Simulation summary

Compound & Symmetry & Theory & Estimated energy of Ce³⁺'s 5d-4f emission [eV] \\
\hline
Sr2GeO4 & P21/c & an estimate of Ce³⁺'s light (r²SCAN+U ΔSCF and a learned potential's force constants, scaled to measurement) & 3.00 \\
KLaS2 & R-3m & an estimate of Ce³⁺'s light (PBEsol ΔSCF and a learned potential's force constants, scaled to measurement) & 2.49 \\
Y4Ga2O9 & P21/c & an estimate of Ce³⁺'s light (PBEsol ΔSCF and a learned potential's force constants, scaled to measurement) & 2.42 \\
SrCdGeS4 & Ama2 & an estimate of Ce³⁺'s light (r²SCAN+U ΔSCF and a learned potential's force constants, scaled to measurement) & 2.96 \\
LaLuO3 & Pnma & an estimate of Ce³⁺'s light (r²SCAN+U ΔSCF and a learned potential's force constants, scaled to measurement) & 3.53 \\
α-BaZr(PO4)2 & C2/m & an estimate of Ce³⁺'s light (PBEsol ΔSCF and a learned potential's force constants, scaled to measurement) & 4.13 \\
Rb3GdBr6 & C2/c & an estimate of Ce³⁺'s light (r²SCAN+U ΔSCF and a learned potential's force constants, scaled to measurement) & 3.29 \\
La2Mo3O12 & C2/c & an estimate of Ce³⁺'s light (PBEsol ΔSCF and a learned potential's force constants, scaled to measurement) & 2.68 \\